At the HSE06 level, Sc2GeS4 (C2/m, No. 12) shows a calculated band gap of 1.03 eV. According to r²SCAN+D3(BJ), H2As2ZrO6 (P-3m1, No. 164) (in the H2P2ZrO6 lattice) (remark: doubtful: two programs disagree under rVV10) has a calculated band gap of 5.20 eV. At the LDA level, nickel ditelluride (NiTe2) (Pa-3, No. 205) shows a calculated band gap of 0.00 eV. Measurements on NiTe2 (P-3m1) find a band gap of 0 eV (a metal, no gap). According to HSE06, hcp calcium (P63/mmc, No. 194) has a calculated band gap of 0.00 eV. In experiments on Ca (Fm-3m), the band gap is 0 eV (a metal, no gap). According to HSE06, LaNb2Ru3 (P4/mmm) (+1.6% biaxial strain in the (100) plane) has a calculated band gap of 0.00 eV. At the HSEsol level, TiNbRu3Ga (Amm2) shows a calculated band gap of 0.00 eV. According to LDA, Hf2Pt2Se7Te (P3m1, No. 156) (pressurized to 4 GPa) has a calculated band gap of 0.00 eV. According to HSE06, Sr2CAs2ClBr (Cm, No. 8) has a calculated band gap of 1.85 eV. According to HSE06, Pb2AlTaO6 (Fm-3m, No. 225) (-2% (001) biaxial strain) has a calculated band gap of 3.56 eV. At the LMBJ level, RaAlInTe4 (I222, No. 23) (uniaxial strain ∥ [100]: +2.4%, transverse dimensions constant) shows a calculated band gap of 1.86 eV. At the PBEsol level, Ba2CuNiO4 (C2/m, No. 12) shows a calculated band gap of 0.36 eV. At the HSE06+D3 level, carbon diselenide (CSe2) (Cmce, No. 64) (pressurized to 4.5 GPa) shows a calculated band gap of 1.90 eV.